Calculated properties

crystal & symmetry & method & result & measured \\
\hline
ZnMg$_{15}$Ge$_{8}$Si$_{8}$N$_{32}$ & P1 & r2SCANh & cell volume per atom 11 A^3/atom & - \\
U$_{2}$YO$_{7}$ & I4 & DFT-r2SCAN & ΔE$_{f}$ -3.4 eV atom⁻¹ & - \\
TiAg$_{2}$Cs$_{2}$S$_{4}$ & P4$_{2}$/mcm & DFT-r2SCAN & cell volume per atom 28 A^3/atom & volume 27.35 Å³/atom (153 K, diffraction) \\
(10$\bar{1}$2)-oriented NiAs-type scandium monotelluride surface & P6$_{3}$/mmc & r2SCAN+rVV10 & E$_{vac}$ − E$_{F}$ 3.2 eV & - \\